AuCu4In (space group P3m1, #156) by PET-OMAD-S (machine-learned potential) → G_Hill 31.12 GPa, Young's modulus E in the Hill approximation 86.06 GPa, C11 153.8 GPa, C12 117.2 GPa, C13 92.17 GPa, C33 192.0 GPa
Sc2S2Te (space group Immm, #71) by r²SCAN0 → calculated electronic band gap 2.5 eV
BaSrNi4 (space group Immm, #71) by DFT (r2SCAN) (remark: doubtful: the average over energy may be far from the value at the Fermi level itself, and can even change the other way) → density of states N(E) averaged over approximately E_F ± 0.2 eV 1.175 states/eV per atom
Pd2Ag2Al (space group I4/mmm, #139) by hybrid DFT (HSE06) → C33 147.1 GPa, C44 58.51 GPa, Poisson's ratio (Hill) 0.334, isotropic aggregate V_P 4.315 km/s, aggregate shear-wave velocity V_S 2.152 km/s, Debye temperature from elastic constants 287.1 K
scheelite-type CaMoO4 (space group I4_1/a, #88), ε_[110] = +3%, uniaxial by DFT (r2SCAN) → atomic volume 13 Å3/atom [experiment: unstrained CaMoO4 (I41/a): volume = 12.99 Å³/atom (298 K, diffraction)]
Mg6TiO8 (space group Fm-3m, #225), ε_[001] = -1.5%, uniaxial by DFT (LDA) → atomic volume 10 Å3/atom
Y2InGaN4 (space group Amm2, #38) by DFT (r2SCAN) → ⟨ε_∞⟩ 6.597, isotropically averaged refractive index n(λ → ∞) 2.568
Sr2YScPt4Zn2 (space group C222, #21) by PET-OMat-S (machine-learned potential) → atomic volume 22 Å3/atom
Hf2SSe2Te (space group P3m1, #156), ε_[11-20] = -0.75%, uniaxial by r²SCAN+D3(BJ) → lowest zone-center optical phonon frequency (negative if imaginary) 20.25 cm⁻¹
SrCaO4 (space group C2, #5), ε_biax = -3% in the (001) plane by hybrid DFT (HSE06) → atomic volume 14 Å3/atom
InGaAl2N4 (space group Pmm2, #25) by DFT (r2SCAN) → mass density 5.181 g/cc, average distance from each atom to its closest neighbor 1.936 Å, unit-cell parameter a 3.211 Å, b 6.463 Å, c 4.548 Å, mean bond length between the N site and its 4 nearest neighbours 1.976 Å
CsSnH (space group Ama2, #40) by PET-OMAD-S (machine-learned potential) → bulk modulus K 11 GPa
La3ZnN (space group P4/mmm) by DFT (LDA) → density of states N(E) averaged over approximately E_F ± 0.2 eV 0.814 states/eV per atom
Cs2PbCl2At2 (space group I4/mmm), at 1.5 GPa by DFT (r2SCAN) → low-frequency dielectric constant 9
B2NP (space group P3m1, #156), ε_biax = +1% in the (10-10) plane by hybrid DFT (HSE06) (remark: without LO-TO splitting) → highest optical phonon frequency at Γ 985 cm⁻¹
Sc2RuAgC (space group P4/mmm, #123) by vdW-DF2 → atomic volume 17 Å3/atom
half-Heusler ZrIrAs (space group F-43m, #216) by DFT (LDA) → calculated E_g^dir 0.585 eV
Ti5Rh4Al (space group P4/mmm, #123) by DFT (r2SCAN) → density of states N(E) averaged over approximately E_F ± 0.2 eV 1.077 states/eV per atom
CaPd2PSb (space group I4mm, #107) by DFT-PBEsol → intrinsic resistivity at 300 K 28 μΩ·cm
TaNi (space group P21/m) by DFT-PBEsol → mass density 14.33 g/cc, average distance from each atom to its closest neighbor 2.557 Å, unit-cell parameter a 2.720 Å, b 4.357 Å, c 4.705 Å, angle between the a and c axes of the conventional cell 95.11 deg
Ba2LaRuO6 (space group R-3, #148) by hybrid DFT (HSE06) (remark: not the ground state; doubtful: two programs disagree under PBEsol) → lowest zone-center optical phonon frequency (negative if imaginary) 35.16 cm⁻¹
RbSrBi (space group P4/nmm, #129) by hybrid DFT (HSE06) → calculated E_g^dir 1.239 eV
Hf2RuCu (space group Fm-3m), +1.6% uniaxial strain along [110] by r²SCAN+SOC → density of states N(E) averaged over approximately E_F ± 0.2 eV 0.653 states/eV per atom, mean Fermi velocity ⟨v_F⟩ 3.648 10⁵ m/s, strain energy 1.947 meV per atom, axial stress under uniaxial loading (tensile positive) 2.366 GPa
BeAg2I2Br2 (space group Fmm2, #42) by CAM-B3LYP (remark: doubtful: it includes the strain energy of another functional's geometry) → formation energy referenced to the I-42m phases of BeAg2I4 and BeAg2Br4 0.240 meV per atom
InSb, ε_[110] = +1.2%, uniaxial by hybrid DFT (HSE06) (remark: doubtful: the gap is so narrow that the bands may be crossed or inverted) → calculated electronic band gap 0.1 eV [experiment: unstrained InSb (cubic, F-43m): band gap = 0.18 eV (300 K)]
GeSi2 (space group P3m1, #156), ε_[0001] = +2.4%, uniaxial by hybrid DFT (HSE06) → calculated electronic band gap 1.0 eV
Sc3Pd2Mg3Si (space group P-62m, #189) by PET-OMAD-S (machine-learned potential) (remark: doubtful: it relaxed to a cell whose proportions differ from the given one's by over 8%) → G_Hill 27.21 GPa, Young's modulus E in the Hill approximation 73.28 GPa, C11 105.8 GPa, C12 68.26 GPa, C13 67.67 GPa, C33 98.77 GPa
Sr2Mg2PdPtSi4 (space group C222) by SCAN (remark: doubtful: it includes the strain energy of another functional's geometry) → formation energy -0.7 eV per atom
In3AlS6 (space group R3, #146) by MS-PBEl → m_e* 0.12 m0
CdLa3Y2 (space group P4/mmm, #123) by DFT (r2SCAN) (remark: without LO-TO splitting) → highest optical phonon frequency at Γ 112 cm⁻¹
2H-SnS2 by rev-vdW-DF2 → atomic volume 23 Å3/atom
TiSiO4 (space group I41/amd) by PET-OMat-S+D3(BJ) (machine-learned potential) → κ_l,avg (300 K) 9.158 W/(m K), lattice thermal conductivity κ_⊥ (normal to c) at 300 K 9.369 W/(m K), c-axis lattice thermal conductivity at 300 K 8.738 W/(m K), directionally averaged lattice thermal conductivity at 300 K without isotope scattering 9.215 W/(m K)